Hf-Os-Ir-Al compound HfOsIrAl (F-43m, cubic) / GGA-PBEsol / cell volume per atom 15 A^3/atom
Zn2Mg2Se3S (C2, monoclinic) / r²SCAN / cell volume per atom 24 A^3/atom
cubic BAs (F-43m) / r²SCAN+D3(BJ)-ATM / cell volume per atom 14 A^3/atom [measured: volume = 13.63 Å³/atom (diffraction)]
KHCl2 (C2/c) / r²SCAN+D3(BJ)-ATM / cell volume per atom 26 A^3/atom